monoclinic MgVF₅ (C2/c) by PBE+U => lattice parameter along the a axis 8.632 Å, b 6.196 Å, unit cell dimension c 7.585 Å, interaxial angle β in the conventional cell 116.7 degrees
GaTe, sheet, +1% biaxial strain in its plane by PBEsol => E_vac − E_VBM 5.08 eV
orthorhombic Ni₅AuZn₆ (Pmmm), -0.5% strain applied along the [100] axis by PBEsol => volume per atom 12.1 Å^3/atom
trigonal Cd₅HgSe₆ (P3̄m1) by PET-OMAD-S (machine-learned potential) => volume per atom 22.4 Å^3/atom
CdPbSTe (R3m) by r²SCAN => lowest optical phonon frequency at Γ (imaginary shown as negative) 53.33 cm⁻¹
orthorhombic CsCuS₂ (Cmcm) by LDA => ΔH_f -0.67 eV atom⁻¹
B1 niobium carbide, biaxial ε_∥ = +2.4%, (001) plane by PBEsol => volume per atom 11.4 Å^3/atom; vs experiment: unstrained NbC (Fm-3m): volume = 11.16 Å³/atom (diffraction)
T2-Mo₅B₂Si by r²SCAN => ρ 8.714 g/cc, average nearest-neighbor distance 2.296 Å, lattice parameter along the a axis 6.029 Å, unit cell dimension c 11.10 Å, Mo-site bond distance averaged over the first neighbor shell 2.507 Å; vs experiment: density = 8.81 g/cm³ (T2), a = 6.001, c = 11.022 Å (powder X-ray diffraction)
tetragonal Be₃MgO₄ (I4̄2m) by PBEsol => effective mass of electrons 0.46 mₑ
AlB2N3 (P3m1) by rev-vdW-DF2 => ΔH_f -0.76 eV atom⁻¹
Ta2V2Ni2B (I-4m2) by PBE => magnetization M 0.05 μB/atom
Ni5Zn2Al3 (P4/mmm), -1% biaxial strain in the (100) plane by WC => DOS within ~0.2 eV of E_F 0.515 states/eV per atom
rhombohedral PdIr (R3̄m) by PBE => volume per atom 14.8 Å^3/atom
ZrTiSiGe (Pmm2), +1.5% uniaxial strain along [100] by PET-OMat-S (machine-learned potential) => E_strain 1.679 meV atom⁻¹, uniaxial stress (tension positive) 2.169 GPa
tetragonal FeCo₂Pd (P4mm), biaxial ε_∥ = +1.2%, (110) plane by PBEsol => magnetization M 1.63 μB/atom
double perovskite Cs₂KInF₆ by mBJ => calculated smallest valence-to-conduction band gap at the same k-point 8.317 eV